crystal	symmetry	case	measured	functional	remark	result
ScZr2NbC4	Cmmm	-	-	PBEsol+DMFT	-	theoretical band gap 0.00 eV
Cr<sub>3</sub>Co	Pm-3n, no. 223	-	-	DFT (PBEsol)	-	total magnetic moment per atom 0.35 μB/atom
In<sub>3</sub>Al<sub>3</sub>P<sub>4</sub>As<sub>2</sub>	P3m1, no. 156	-	-	DFT (PBEsol)	-	formation energy -0.34 eV/atom
Pb<sub>2</sub>Zn<sub>5</sub>S<sub>4</sub>Se<sub>3</sub>	R3m, no. 160	-	-	DFT (PBEsol)	-	cell volume per atom 24.0 Å³ per atom
CsCl-type strontium telluride	Pm-3m, no. 221	-	-	rMGGAC	-	direction-averaged hole mass m<sub>h</sub> (harmonic mean) 0.318 mₑ; median optical excitation energy 5.370 eV
C<sub>18</sub>H<sub>10</sub>Cl<sub>2</sub>O<sub>2</sub>S<sub>2</sub>	P-1, no. 2	-	optical gap 2.08 eV (295 K, optical spectroscopy)	rMGGAC	-	theoretical direct band gap 1.624 eV
Fe2Ni	P-3m1	-1% biaxial strain in the (11-20) plane	-	DFT (PBEsol)	-	average DOS within approximately ±0.2 eV of the Fermi level 1.357 states/eV per atom; average v<sub>F</sub> 2.546 10⁵ m/s; largest atomic spin magnetic moment 2.344 Bohr magnetons; ΔE vs. the undeformed cell 2.676 meV per atom; average of the two in-plane principal stresses (tension taken as positive) -3.625 GPa
Co<sub>5</sub>In<sub>2</sub>Ni	R3m, no. 160	-	-	N12	-	theoretical band gap 0.00 eV
Mo<sub>2</sub>CrRuN<sub>4</sub>	P3m1, no. 156	-	-	PBEsol+DMFT	-	largest persistent d-electron local moment in the paramagnet 0.338 Bohr magnetons; largest instantaneous d-shell magnetic moment 1.941 Bohr magnetons; quasiparticle mass enhancement factor m*/m<sub>b</sub> 1.281
Ag<sub>2</sub>HgGeSOTe<sub>2</sub>	P1, no. 1	-0.5% biaxial strain in the (001) plane	-	optPBE-vdW	-	theoretical band gap 0.00 eV
ordered In<sub>0.5</sub>Ga<sub>1.5</sub>Al<sub>2</sub>NP<sub>3</sub>	Cm, no. 8	-	-	WC	doubtful: it includes the strain energy of another functional's geometry	formation energy -0.33 eV/atom
MoRh	P4/mmm	-1.6% biaxial strain in the (001) plane	-	LAK	-	average DOS within approximately ±0.2 eV of the Fermi level 0.495 states/eV per atom; average v<sub>F</sub> 7.746 10⁵ m/s